First-principles data

Calculations on TiV3C4 (Pmm2) with r2SCAN meta-GGA yield a formation energy of -0.14 eV per atom. With PET-OMat-S (machine-learned potential), we obtain for BaCa2Mg6Sb6 (P-31m) a formation energy of -0.71 eV per atom. With PET-MAD-S 1.6 (machine-learned potential), we obtain for LaScGa2 (P4/mmm) a formation energy of -0.63 eV per atom. Calculations on CsRb3Au2Bi2 (Pm) with MACE-MPA-0+D3(BJ) (machine-learned potential) yield a formation energy of -0.38 eV per atom. With HSE06 hybrid DFT, we obtain for Ag2Al (C2/m) a formation energy of -0.06 eV per atom. With DFT-LDA, we obtain for SrAgCuSi2 (I-4m2) a formation energy of -0.37 eV per atom. With r2SCAN meta-GGA, we obtain for VZn3 (P63/mmc) a formation energy of -0.02 eV per atom. With MS0, we obtain for Cu3As2O8 (P-1) (remark: not the ground state; doubtful: it includes the strain energy of another functional's geometry) a formation energy of -1.10 eV per atom. Experiment gives Cu3As2O8 (P21/c) a formation enthalpy of -1522.6 kJ/mol (298 K). With DFT-LDA, we obtain for Ca4I5Cl3 (Cm) (remark: doubtful: it includes the strain energy of another functional's geometry) a formation energy of -2.19 eV per atom. With MACE-MPA-0 (machine-learned potential), we obtain for Sc2Zn3Ge (R-3m) a formation energy of -0.42 eV per atom. With r2SCAN+SOC, we obtain for fluorite-type lanthanum dihydride (Fm-3m) a formation energy of -0.74 eV per atom. In experiments on it, the formation enthalpy is -208 kJ/mol (roughly). Calculations on CsRbLi2Hg2Se4 (Cmm2) with DFT (PBEsol) yield a formation energy of -0.87 eV per atom. Calculations on GaSi5 (P-6m2) with r2SCAN+SOC yield a formation energy of 0.63 eV per atom. With DFT-LDA, we obtain for Hf2Ti3Rh (R-3m) (remark: doubtful: it includes the strain energy of another functional's geometry) a formation energy of -0.34 eV per atom. With DFT (PBEsol), we obtain for Zn2Al (P-3m1) a formation energy of 0.01 eV per atom. With LAK, we obtain for SnGe3 (P-4m2) a formation energy of 0.05 eV per atom. Calculations on CuAlSiO4 (Imma) with mBEEF yield a formation energy of -2.27 eV per atom. Calculations on La6Pb3O2 (I4/mmm) with HSE06 hybrid DFT yield a formation energy of -1.57 eV per atom. Calculations on La2YCd3 (P-3m1) with DFT (PBEsol) yield a formation energy of -0.32 eV per atom. Calculations on La3Sb2Se (P-3m1) with r2SCAN meta-GGA yield a formation energy of -1.78 eV per atom. Calculations on In2GaAlP4 (P-4m2) with r2SCAN+rVV10 (remark: doubtful: it includes the strain energy of another functional's geometry) yield a formation energy of -0.46 eV per atom. Calculations on HfZrSnC (P63mc) with r2SCAN meta-GGA yield a formation energy of -0.89 eV per atom. Calculations on CaPd2As2P2 (Immm) with revTPSS (remark: doubtful: it includes the strain energy of another functional's geometry) yield a formation energy of -0.38 eV per atom. Calculations on YZr2Au (P4mm) with HSE06 hybrid DFT yield a formation energy of -0.33 eV per atom.